Calculated properties

According to HSE06, trigonal CaLa$_4$Si$_3$O$_{13}$ (P$\bar{3}$) has a computed smallest direct gap of 6.39 eV.
Experimentally, CuIn5Te8 (alloy, I-42m) has a band gap of 0.94 eV (UV-vis absorption). According to HSE06, CuIn5Te8 (C2) has a computed smallest direct gap of 0.97 eV.